Simulation summary

crystal; space group; system; functional; remark; E_vac − E_CBM [eV]; observed
alpha-cristobalite SiO2(100) slab; P4_12_12; film thickness 5.0 Å; LDA; -; 2.49; SiO2 (amorphous): electron affinity 0.9 eV (298 K)
AgP2(100) slab; P2_1/c; film thickness 11.3 Å; PBEsol; -; 3.07; -
Zn5S3SeTe; Imm2; (100) surface, 7.9 Å film; LAK; -; 3.21; -
CdO(001) slab; Fm-3m; film thickness 7.1 Å; r2SCAN+D3(BJ); -; 4.72; -
GaS; R-3m; nanosheet, 2-layer; PBE+D3(BJ); -; 3.83; -
BiAsSe2Te; R3m; nanosheet, 2-layer; LDA; doubtful; 5.28; -
AgAlSSe(010) slab; Cc; film thickness 12.5 Å; HSE03; -; 3.87; -
Li2SnN2(10-11) slab; P-3m1; film thickness 5.1 Å; revTPSS; -; 2.63; -
BaSr3F4I4; -; sheet; r2SCAN; doubtful; 2.09; -
wurtzite ZnO; P63mc; (10-10) surface, 5.7 Å film; PBE; -; 4.49; electron affinity 4.6 eV ((10-10) face)
Bi2Sb2S3Te3; Cm; nanosheet, 1 layer thick; HSE06@PBE; -; 4.44; -
GeSiO4(001) slab; P2_1; film thickness 14.1 Å; HSE06@PBE; -; 4.55; -
K3Sb(0001) slab; P6_3/mmc; film thickness 10.7 Å; PBEsol; -; 1.84; K3Sb (hexagonal, P63/mmc): electron affinity 1.6 eV (n-type)
ferroelectric LiNbO3; R3c; (11-20) surface, 5.2 Å film; vdW-DF2; -; 3.78; LiNbO3 (R3c): electron affinity 1.5 eV
zinc-blende AlP; F-43m; (110) surface, 7.8 Å film; r2SCAN; -; 4.27; -
CsRbCl2(10-10) slab; P-3m1; film thickness 12.0 Å; PBE; -; 1.72; -